Simulation summary

| Crystal | Symmetry | Method | Volume [Å³/atom] | observed |
|---|---|---|---|---|
| monoclinic LaO₄Sb | C2/c, #15 | DFT (r2SCAN) | 14 | - |
| In2O3 | P63/mmc | hybrid DFT (HSE06) | 13 | In2O3 (R-3c): volume 12.61 Å³/atom (diffraction) |
| monoclinic GaGeMg₂ | P2₁/m, #11 | DFT (r2SCAN) | 20 | - |
| hexagonal CoIrNb | P6₃/mmc, #194 | SevenNet-0 (machine-learned potential) | 14 | - |